platinum palladium silicide PtPdSi in #6, Co on the Pt site (Co_Pt) (site 1 of 3), 1 in 12 / DFT (r2SCAN) / lattice parameter a 6.351 Å / b lattice parameter 3.572 Å / unit-cell parameter c 6.471 Å / avg. dopant–NN distance (4 neighbors) 2.298 Å / ΔV_atom/V_atom -1.059 %
La8Ge5Sn in I-4, Si substituting for Ge (site 1 of 2), 1 in 10 / DFT (r2SCAN) / lattice parameter a 9.474 Å / unit-cell parameter c 9.458 Å / avg. dopant–NN distance (8 neighbors) 3.260 Å / ΔV_atom/V_atom -0.171 %
chromium titanium tungsten nitride CrTiWN3 in #156, Ni on the Cr site (Ni_Cr), 1 in 4 / DFT (r2SCAN) (remark: doubtful: the cells may be in different spin or electronic states, so their differences needn't come from the stated change) / lattice parameter a 2.866 Å / unit-cell parameter c 8.237 Å / avg. dopant–NN distance (6 neighbors) 2.199 Å / ΔV_atom/V_atom 3.989 %
BaAg2GaSn in P4/nmm, Mg substituting for Sn, 25% Mg / DFT (r2SCAN) / lattice parameter a 4.733 Å / unit-cell parameter c 11.11 Å / avg. dopant–NN distance (4 neighbors) 2.871 Å / ΔV_atom/V_atom -1.117 %
indium gallium aluminum nitride In6GaAlN8 in #8 / DFT (r2SCAN) / lattice parameter a 12.68 Å / b lattice parameter 3.427 Å / unit-cell parameter c 11.95 Å
tantalum tungsten molybdenum nitride Ta2WMo3N4 in #99 / DFT (r2SCAN) / lattice parameter a 3.015 Å / unit-cell parameter c 12.57 Å
Ba7Al13 in P-3m1, Ga substituting for Al (6-fold site), 1 in 26 / DFT-PBEsol / lattice parameter a 5.951 Å / unit-cell parameter c 16.96 Å / avg. dopant–NN distance (6 neighbors) 3.018 Å / ΔV_atom/V_atom -0.148 %
zirconium niobium molybdenum sulfide ZrNb2MoS8 in #156 / rVV10 / lattice parameter a 3.393 Å / unit-cell parameter c 24.61 Å
zinc gold fluoride ZnAu2F8 in #14, Hg on the Zn site (Hg_Zn), 1 in 4 / hybrid DFT (HSE06) / lattice parameter a 5.664 Å / b lattice parameter 5.834 Å / unit-cell parameter c 11.25 Å / avg. dopant–NN distance (6 neighbors) 2.313 Å / ΔV_atom/V_atom 2.277 %
ZrOTe in #36 / r²SCAN+D3(BJ) / lattice parameter a 3.638 Å / b lattice parameter 6.307 Å / unit-cell parameter c 10.23 Å / mass density 6.644 g cm⁻³ / mean nearest-neighbour (NN) spacing 2.407 Å / avg. distance from Te to its 16 NNs 3.348 Å
cubic copper chromite / DFT (r2SCAN) / lattice parameter a 8.297 Å; vs measured: a = 8.35 Å (spinel)
L12 AuCu3, W on the Au site (W_Au), 1 in 8 / DFT-PBEsol / lattice parameter a 3.711 Å / avg. dopant–NN distance (12 neighbors) 2.594 Å / ΔV_atom/V_atom -0.305 %
RbGeF2Cl in P21/m / DFT (r2SCAN) / lattice parameter a 5.562 Å
LaSO in #64 / DFT (r2SCAN) / lattice parameter a 13.25 Å / b lattice parameter 5.944 Å / unit-cell parameter c 5.939 Å / mass density 5.309 g cm⁻³ / mean nearest-neighbour (NN) spacing 2.289 Å / shortest interatomic distance d_min 2.093 Å; vs measured: a = 13.215, b = 5.943, c = 5.938 Å (diffraction, on the paper's own axes)
magnesium aluminum selenide MgAl2Se4 in #111, In on the Al site (In_Al), 1 in 8 / hybrid DFT (HSE06) / lattice parameter a 5.501 Å / unit-cell parameter c 5.963 Å / avg. dopant–NN distance (4 neighbors) 2.601 Å / ΔV_atom/V_atom 1.601 %
ZnCd3Se4 in P-43m / DFT (r2SCAN) / lattice parameter a 6.022 Å
barium iron cobalt phosphide BaFeCoP2 in #119 / DFT (r2SCAN) / lattice parameter a 3.740 Å / unit-cell parameter c 12.59 Å
lanthanum rhodium silver arsenide La2Rh4AgAs3 in #115 / DFT (r2SCAN) / lattice parameter a 4.210 Å / unit-cell parameter c 10.60 Å
In2Si2O7 in C2/m, Zr substituting for In, 1 in 8 / DFT (r2SCAN) / lattice parameter a 6.706 Å / b lattice parameter 8.676 Å / unit-cell parameter c 4.701 Å / avg. dopant–NN distance (6 neighbors) 2.115 Å / ΔV_atom/V_atom 1.133 %
TiIrCoAl intermetallic in #216, Mn on the Ir site (Mn_Ir), 1 in 8 / DFT (r2SCAN) (remark: doubtful) / lattice parameter a 5.967 Å / avg. dopant–NN distance (8 neighbors) 2.527 Å / ΔV_atom/V_atom -1.236 %
NbIr intermetallic in #123, Zr on the Nb site (Zr_Nb), 1 in 16 / DFT (r2SCAN) / lattice parameter a 2.874 Å / unit-cell parameter c 3.862 Å / avg. dopant–NN distance (12 neighbors) 2.877 Å / ΔV_atom/V_atom 0.710 %
calcium yttrium silver sulfide CaYAgS3 in #12, Te on the S site (Te_S) (next to 4 Ag and 2 Y), 1 in 18 / DFT (r2SCAN) / lattice parameter a 17.48 Å / b lattice parameter 3.895 Å / unit-cell parameter c 8.162 Å / avg. dopant–NN distance (6 neighbors) 2.885 Å / ΔV_atom/V_atom 1.874 %
Cd3HgS3Te in #25 / DFT (r2SCAN) / lattice parameter a 4.303 Å / b lattice parameter 4.308 Å / unit-cell parameter c 11.97 Å
TaMoS3Se in Pmc21 / r²SCAN+D3(BJ) / lattice parameter a 3.287 Å / b lattice parameter 5.700 Å / unit-cell parameter c 12.43 Å / mass density 6.450 g cm⁻³ / mean nearest-neighbour (NN) spacing 2.441 Å / average interlayer spacing 6.213 Å
potassium sodium manganese chloride K2NaMnCl6 in #87 / DFT (r2SCAN) / lattice parameter a 6.886 Å / unit-cell parameter c 10.71 Å
Hf5In2 in P-1, Zn substituting for In, 1 in 8 / DFT-PBEsol / lattice parameter a 3.113 Å / b lattice parameter 6.863 Å / unit-cell parameter c 7.638 Å / avg. dopant–NN distance (12 neighbors) 3.077 Å / ΔV_atom/V_atom -1.004 %
Ti4NbCN4 in R3m / DFT (r2SCAN) / lattice parameter a 3.025 Å / unit-cell parameter c 37.33 Å
ZrCo4Au in F-43m / DFT (r2SCAN) / lattice parameter a 6.857 Å
GaAl4PAs4 in Cm, Si substituting for As (next to 3 Al and 1 Ga), 1 in 20 / DFT (r2SCAN) / lattice parameter a 6.891 Å / b lattice parameter 19.96 Å / unit-cell parameter c 3.975 Å / avg. dopant–NN distance (4 neighbors) 2.417 Å / ΔV_atom/V_atom 0.087 %
hafnium zirconium titanium nitride HfZr2Ti2N5 in #107 / DFT (r2SCAN) / lattice parameter a 3.153 Å / unit-cell parameter c 22.29 Å
ordered inverse spinel zinc orthotitanate, Cu on the Zn site (Cu_Zn) (6-fold site), 1 in 8 / hybrid DFT (HSE06) / lattice parameter a 6.011 Å / unit-cell parameter c 8.368 Å / avg. dopant–NN distance (6 neighbors) 2.107 Å / ΔV_atom/V_atom -0.217 %
scandium indium sulfide ScIn2S4 in #74, Sn on the In site (Sn_In) (4-fold site), 1 in 8 / DFT (r2SCAN) / lattice parameter a 7.637 Å / b lattice parameter 7.736 Å / unit-cell parameter c 11.35 Å / avg. dopant–NN distance (4 neighbors) 2.734 Å / ΔV_atom/V_atom 2.581 %